Simulation summary

Crystal; Space group; Case; Theory; Remark; Result; measured
FeCoGa; I4mm; -; DFT-PBEsol; -; "C12 140.1 GPa; C13 168.1 GPa; C33 215.5 GPa; C44 123.1 GPa; max. atomic spin moment ms 2.218 μ_B; MAE per atom (> 0 for easy axis) 0.125 meV atom⁻¹"; -
UIrSb; F-43m; -; BEEF-vdW; -; "C12 86.54 GPa; C44 30.99 GPa; max. atomic spin moment ms 2.055 μ_B; Poisson's ratio (Voigt–Reuss–Hill average) 0.359; longitudinal acoustic velocity (polycrystalline average) 3.639 km/s; aggregate shear-wave velocity VS 1.707 km/s"; -
TbPtAs; F-43m; -; BEEF-vdW; -; "C12 70.96 GPa; C44 22.20 GPa; max. atomic spin moment ms 5.732 μ_B; Poisson's ratio (Voigt–Reuss–Hill average) 0.379; longitudinal acoustic velocity (polycrystalline average) 3.374 km/s; aggregate shear-wave velocity VS 1.492 km/s"; -
CoNi2Cd; P4/mmm; -; DFT-PBEsol; -; "C12 99.85 GPa; C13 147.1 GPa; C33 206.1 GPa; C44 97.06 GPa; max. atomic spin moment ms 1.772 μ_B; Poisson's ratio (Voigt–Reuss–Hill average) 0.322"; -
Heusler FeCo2Ga; -; -; DFT-r2SCAN; -; "C12 161.6 GPa; C44 152.4 GPa; max. atomic spin moment ms 2.960 μ_B; Poisson's ratio (Voigt–Reuss–Hill average) 0.278; longitudinal acoustic velocity (polycrystalline average) 6.208 km/s; aggregate shear-wave velocity VS 3.442 km/s"; -
TiAlCo2; P4/mmm; -; DFT-r2SCAN; -; "C12 88.11 GPa; C13 119.7 GPa; C33 278.8 GPa; C44 123.3 GPa; max. atomic spin moment ms 0.864 μ_B; Poisson's ratio (Voigt–Reuss–Hill average) 0.244"; TiAlCo2 (Fm-3m): ordered moment = 0.35 μB (for Co)
ScIrCoSn; F-43m; -; DFT-r2SCAN; -; "C12 128.2 GPa; C44 97.45 GPa; max. atomic spin moment ms 1.399 μ_B; Poisson's ratio (Voigt–Reuss–Hill average) 0.300; longitudinal acoustic velocity (polycrystalline average) 4.933 km/s; aggregate shear-wave velocity VS 2.636 km/s"; -
VMnFeGa; F-43m; -; DFT-PBEsol; -; "C12 176.2 GPa; C44 142.4 GPa; max. atomic spin moment ms 0.813 μ_B; MAE per atom (> 0 for easy axis) 0.000 meV atom⁻¹; magnetocrystalline anisotropy energy density (positive for an easy axis) 0.000 MJ/m³; M_orb for the most magnetic atomic species 0.025 μ_B"; -
FeRhNi2; P4/mmm; -; DFT-r2SCAN; -; "C12 200.6 GPa; C13 166.1 GPa; C33 309.6 GPa; C44 137.9 GPa; max. atomic spin moment ms 3.236 μ_B; Poisson's ratio (Voigt–Reuss–Hill average) 0.300"; -
Cu2MnGa; Fm-3m; -; DFT-r2SCAN; -; "C12 122.4 GPa; C44 96.69 GPa; max. atomic spin moment ms 3.884 μ_B; Poisson's ratio (Voigt–Reuss–Hill average) 0.363"; -
L12 VPt3; -; -; SOGGA; -; "C12 223.7 GPa; C44 165.1 GPa; max. atomic spin moment ms 1.377 μ_B; Poisson's ratio (Voigt–Reuss–Hill average) 0.301; longitudinal acoustic velocity (polycrystalline average) 4.991 km/s; aggregate shear-wave velocity VS 2.662 km/s"; VPt3 (phase not stated): ordered moment = 1 μB (for V, 1.7 K, atomically ordered)
FeCo2Zn; Fm-3m; -; DFT-PBEsol; -; "C12 184.9 GPa; C44 156.9 GPa; max. atomic spin moment ms 2.623 μ_B; Poisson's ratio (Voigt–Reuss–Hill average) 0.321"; -
FeRhAl2; P4/mmm; -; DFT-PBEsol; -; "C12 143.8 GPa; C13 133.5 GPa; C33 346.6 GPa; C44 134.9 GPa; max. atomic spin moment ms 0.450 μ_B; Poisson's ratio (Voigt–Reuss–Hill average) 0.255"; -
V2CoMg; F-43m; -; BEEF-vdW; -; "C12 91.24 GPa; C44 48.34 GPa; max. atomic spin moment ms 1.991 μ_B; Poisson's ratio (Voigt–Reuss–Hill average) 0.325; longitudinal acoustic velocity (polycrystalline average) 5.946 km/s; aggregate shear-wave velocity VS 3.030 km/s"; -
Sc2MnGa; P4/mmm; -; DFT-r2SCAN; -; "C12 51.30 GPa; C13 62.40 GPa; C33 102.9 GPa; C44 69.58 GPa; max. atomic spin moment ms 3.784 μ_B; Poisson's ratio (Voigt–Reuss–Hill average) 0.254"; -
TiCoNi2; P4/mmm; cell parameters taken from TiNi2Pd; DFT-PBEsol; -; "C12 75.13 GPa; C13 104.2 GPa; C33 219.0 GPa; C44 113.1 GPa; max. atomic spin moment ms 0.747 μ_B; Poisson's ratio (Voigt–Reuss–Hill average) 0.243"; -
Co2InGe; Fm-3m; -; DFT-r2SCAN; -; "C12 111.5 GPa; C44 0.85 GPa; max. atomic spin moment ms 0.936 μ_B"; -
CsCl-type TiCo; -; -; DFT-PBEsol; -; "C12 150.8 GPa; C44 64.73 GPa; max. atomic spin moment ms 0.750 μ_B; Poisson's ratio (Voigt–Reuss–Hill average) 0.364; longitudinal acoustic velocity (polycrystalline average) 5.936 km/s; aggregate shear-wave velocity VS 2.741 km/s"; C12 = 129 GPa (rectangular parallelepiped resonance), C44 = 68 GPa (rectangular parallelepiped resonance)
WCo4Ga3; P4/mmm; -; DFT-PBEsol; doubtful; "C12 133.3 GPa; C33 245.5 GPa"; -
TiTaFeCo; F-43m; -; DFT-PBEsol; -; "C12 164.7 GPa; C44 69.19 GPa; max. atomic spin moment ms 1.032 μ_B; Poisson's ratio (Voigt–Reuss–Hill average) 0.350; longitudinal acoustic velocity (polycrystalline average) 5.371 km/s; aggregate shear-wave velocity VS 2.577 km/s"; -
MnCo2Al; Fm-3m; -; optB88-vdW; -; "C12 159.0 GPa; C44 148.0 GPa; max. atomic spin moment ms 2.621 μ_B; Poisson's ratio (Voigt–Reuss–Hill average) 0.281; longitudinal acoustic velocity (polycrystalline average) 6.761 km/s; aggregate shear-wave velocity VS 3.730 km/s"; -
TiTaFeNi; F-43m; -; DFT-PBEsol; -; "C12 202.5 GPa; C44 61.25 GPa; max. atomic spin moment ms 0.438 μ_B; Poisson's ratio (Voigt–Reuss–Hill average) 0.428; longitudinal acoustic velocity (polycrystalline average) 4.872 km/s; aggregate shear-wave velocity VS 1.732 km/s"; -
Ni2Au; P-3m1; -; DFT-r2SCAN; -; "C12 164.3 GPa; C13 120.9 GPa; C33 271.4 GPa; C44 60.48 GPa; max. atomic spin moment ms 0.731 μ_B; Poisson's ratio (Voigt–Reuss–Hill average) 0.360"; -
ZrCo3; Pm-3m; -; DFT-PBEsol; -; "C12 162.6 GPa; C44 105.2 GPa; max. atomic spin moment ms 0.986 μ_B; Poisson's ratio (Voigt–Reuss–Hill average) 0.326; longitudinal acoustic velocity (polycrystalline average) 5.776 km/s; aggregate shear-wave velocity VS 2.936 km/s"; -